ZnCuRu₂ (#99) by HSE06 hybrid DFT → calculated band gap 0.00 eV
MgLiKS₂ (#119) by LAK → mean electron mass 0.33 electron masses
In₂Mg₂IBr₃Cl₂ (#69) by HSE06 hybrid DFT → highest zone-centre vibration of the computed cell 310.2 cm⁻¹
Ba3Lu2Se6 (I4/mmm) by DFT (PBEsol) (remark: doubtful) → mean electronic relative permittivity 6.237, long-wavelength refractive index (mean over directions) 2.497
AgMn2GaTe4 (I-42m) by MACE-MPA-0 (machine-learned potential) (remark: not the ground state) → bulk modulus 38 GPa
WV₄ (#166) by PET-OMat-S (machine-learned potential) (remark: without LO-TO splitting) → top optical phonon 242 cm⁻¹
Sc₄Si₃GeO₁₄ (#6) by r2SCAN meta-GGA (remark: doubtful) → hole mass (harmonic mean over directions) 2.544 m_e
Al₄AsSb₃ (#38) by HSE06 hybrid DFT → calculated band gap 1.17 eV
In₂Rb (#74) by r2SCAN meta-GGA (remark: doubtful: two programs disagree under PBEsol) → lattice constant c 8.606 Å
CuPdLa₂Ge₂ (#187), under uniaxial strain of +0.8% in the [11̄00] direction by HSE06 hybrid DFT → lowest optical phonon at the zone centre (negative if imaginary) 35.48 cm⁻¹
MoVNb₂ (#225) by rSCAN → volume 16.2 Å³ per atom
RhCoTa (#12), biaxially strained by -0.5% in the (001) plane by r2SCAN meta-GGA → volume 13.7 Å³ per atom
AlGa₂AsSb₂ (#156) by DFT-LDA → density of states within about 0.2 eV of the Fermi level 0.038 states/eV per atom
KLa2NbO6 (C2/m) by HSE06 hybrid DFT → calculated band gap 5.31 eV
Sn₂InPtBa (#44), biaxially strained by -1.6% in the (001) plane by r2SCAN meta-GGA → longest distance from In to its first shell of neighbours 2.710 Å, strain normal to the (001) plane 1.611 %
Nb₄S₇Se (#8) by r2SCAN+D3(BJ) → energy of formation -1.24 eV per atom
AgYS₂ (#12) by DFT (PBEsol) (remark: doubtful) → mean electron mass 0.81 electron masses
AlScPAs (#160), biaxially strained by -1% in the (112̄0) plane by DFT (PBEsol) → volume 23.8 Å³ per atom
Sn₄CuNi (#123) by optB88-vdW → density of states within about 0.4 eV of the Fermi level 0.427 states/eV per atom
NaSr2LaSe4 (P2/m) by HSE06 hybrid DFT → calculated smallest direct gap 2.279 eV
AlInLa (#194) by DFT (PBEsol) → density 6.180 g/cm³, mean distance to the nearest neighbour 2.961 Å, lattice constant a 4.789 Å, lattice constant c 7.594 Å, mean distance from the In site to its 3 nearest neighbours 2.765 Å
Zn₂RhCa (#160) by DFT (PBEsol) (remark: without LO-TO splitting) → top optical phonon 242 cm⁻¹
Mg₂B₂C (#12) by r2SCAN meta-GGA (remark: doubtful: the cell and its end members may not have kept one structure) → energy of mixing from Mg2C3 and Mg2B3 in the C2/m structure -102.5 meV/atom
VMgI₄ (#166) by DFT-LDA → energy of formation -1.32 eV per atom
LiCa2AgBr6 (R3) by DFT (PBEsol) → mean electron mass 0.35 electron masses
NbVFe (Imma), +2.4% biaxial strain in the (010) plane, other dimensions held by BLYP → net moment 0.26 μB per atom
Rh₃Zn (#187) by DFT (PBEsol) → resistivity at 300 K 13.7 μΩ cm
InLaZn₂Si (#107) by r2SCAN meta-GGA → energy of formation -0.43 eV per atom
TiHfCSb (#186) by HSE06 hybrid DFT → energy of formation -0.81 eV per atom
YScRhNi (F-43m) by DFT (PBEsol) → elastic Debye temperature 296.0 K
Pt₅Se₆Te₄ (#156), 0.5 GPa by r2SCAN+D3(BJ) → volume 21.8 Å³ per atom
4H-ZnS (P63mc) by DFT (PBEsol) → volume 19.2 Å³ per atom [measured: volume 19.81 Å³/atom (4-layer polytype, diffraction)]